{"compound": "MgO (magnesia)", "system": "(110) film, roughly 10 Å in thickness, outermost Mg sites occupied by Zn", "method": "WC", "computed smallest direct gap [eV]": 1.189}
{"compound": "Tl2SnCl6 (thallium hexachlorostannate)", "space_group": "Fm-3m, #225", "system": "(111)-oriented surface, 17.8 Å thin film", "method": "HSE06@PBE", "computed smallest direct gap [eV]": 3.836}
{"compound": "CdHgSe2", "space_group": "P3m1, #156", "method": "DFT-HSE06", "computed smallest direct gap [eV]": 0.510}
{"compound": "InGaSeTe", "space_group": "P3m1, #156", "system": "sheet, 1 ML", "method": "HSE06@PBE", "computed smallest direct gap [eV]": 2.412}
{"compound": "beta-TeO2", "space_group": "Pbca", "experimental value": "optical gap = 3.7 eV (optical absorption)", "method": "HSE06@PBE", "computed smallest direct gap [eV]": 3.127}
{"compound": "BAlP2", "space_group": "R3m, #160", "system": "(11-20)-oriented surface, 5.3 Å thin film", "method": "PBE+D3", "computed smallest direct gap [eV]": 0.854}
{"compound": "GeSi3", "space_group": "Fmm2, #42", "method": "rSCAN", "computed smallest direct gap [eV]": 0.546}
{"compound": "Hf2ZrS2Se4", "space_group": "Cm", "system": "sheet, 2 layers", "method": "PBE+D3(BJ)", "computed smallest direct gap [eV]": 0.561}